First-principles data

Formula, Symmetry, System, Functional, Remark, Result, expt.
HfFeCo4, No. 216, "Co_Hf^0, vs. pure elements, 24 atoms/cell", HSE06, doubtful: it includes the strain energy of another functional's geometry, formation energy E_f 0.11 eV, -
Rb2NaRhBr6, P-3m1, -, DD-PBE0, -, calculated widest DOS gap near the Fermi level E_F 4.336 eV; calculated highest occupied to lowest unoccupied eigenvalue gap 4.336 eV, -
CaMg2N2, No. 164, -, PBEsol, -, calculated widest DOS gap near the Fermi level E_F 2.129 eV; calculated highest occupied to lowest unoccupied eigenvalue gap 2.129 eV, "band gap 3.2 eV (trigonal P-3m1, powder, 300 K, diffuse reflectance)"
CuMoO4-III, P-1, "(001) surface, 11.6 Å film", HSE06, not the ground state, conduction band minimum below the vacuum level 5.29 eV, -
LuCuZnAs2, No. 156, "Cu_i^0, 30 atoms per supercell", r²SCAN, -, greatest distance moved by any host atom 0.145 Å, -
Ca2CuFeO3Se(100) surface, No. 129, slab thickness = 5.7 Å, r²SCAN, -, E_vac − E_F 3.42 eV, -
4H hexagonal perovskite BaCrO3, -, "V_Cr^0, 40 atoms per supercell", PBEsol, not the ground state, mean density of states in a window of roughly ±0.4 eV centred on E_F 0.424 states/eV per atom; spin polarization around the Fermi energy 84.39 %; net spin magnetic moment per cell 9.998 μ_B; max. atomic spin moment m_s 1.599 μ_B, -
TiTa2NbCo8, No. 8, "Hf_Ta (next to 12 Co, 3 Ta and 1 Ti), 1/6 substitution", MACE-MPA-0 (machine-learned potential), -, substitution energy -0.39 eV, -
SiTe2, No. 15, -, PBEsol+D3, -, calculated highest occupied to lowest unoccupied eigenvalue gap 0.149 eV, -
CaGe2P2, No. 166, -, LDA, -, average volume per atom 19.6 Å^3/atom, -
Ba6PdN, No. 12, "Pb_Pd, with 25% lead", r²SCAN, -, mean density of states in a window of roughly ±0.4 eV centred on E_F 0.974 states/eV per atom, -
Ca2W2N5, C2/m, "(001) surface, 17.1 Å film", optB88-vdW, -, E_vac − E_F 3.15 eV, -
CaH2PbO2Br2, Cm, "(010) surface, 9.7 Å film", LDA, -, ionisation energy 6.04 eV, -
BaSrLaTaO6, No. 8, -, WC, -, formation enthalpy -3.30 eV atom⁻¹, -
Lu2ZrTiO7, No. 74, -, DD-r2SCANH, -, calculated bandgap 4.59 eV, -
Hf3Ir5B2, No. 127, -, HSE06, -, mean density of states in a window of roughly ±0.4 eV centred on E_F 0.194 states/eV per atom, -